Computed values

DFT (PBE) run on SSb₂Te₂ (C2/m, monoclinic), (010)-oriented surface, 4.1 Å thin film (remark: doubtful: the cells may differ in a second way, such as a distortion that only some of them made, so their differences needn't come from the stated change) finished: ionization energy = 5.17 eV
PET-OMat-S (machine-learned potential) run on AlGaInN₃ (Cm, monoclinic), Ge-on-In substitution (site 1 of 2), site fraction 1/6 finished: substitution energy = -0.38 eV
rVV10 run on GeBi4Te7 (P-3m1), neutral Te interstitial, 36-atom cell finished: largest shift of a host atom = 1.085 Å
MACE-MPA-0 (machine-learned potential) run on O₈Si₂TaY (I4̄m2, tetragonal) finished: energy of formation = -3.11 eV/atom
rev-vdW-DF2 run on PtCoO2 (R-3m), (11-20) surface, 7.1 Å film finished: calculated band gap = 0.00 eV; vs experimental value: bulk PtCoO2 (delafossite 3R, R-3m): band gap 0 eV (metallic, no gap)
DFT-LDA run on C₂Hf₃N₂Ti (R3m, rhombohedral) finished: density of states within about 0.4 eV of the Fermi level = 0.265 states/eV per atom
DFT (PBEsol) run on β-Sn3N4 (P63/m) finished: elastic constant C44 = 33.37 GPa, Poisson's ratio (Hill average) = 0.371, Vickers hardness (empirical estimate) = 4.849 GPa, longitudinal speed of sound in a polycrystal = 5.148 km/s, transverse speed of sound in a polycrystal = 2.333 km/s, elastic Debye temperature = 307.2 K; vs experimental value: Sn3N4 (Fd-3m): nanoindentation hardness 13 GPa (polycrystal, load 0.003 N, nanoindentation)
PET-MAD-S 1.6 (machine-learned potential) run on Pb2Si3Ge5 (C2) finished: shear modulus (Hill average) = 35.32 GPa, Young's modulus (Hill average) = 88.84 GPa, highest zone-centre vibration of the computed cell = 380.6 cm⁻¹, Poisson's ratio (Hill average) = 0.258, longitudinal speed of sound in a polycrystal = 4.346 km/s, transverse speed of sound in a polycrystal = 2.483 km/s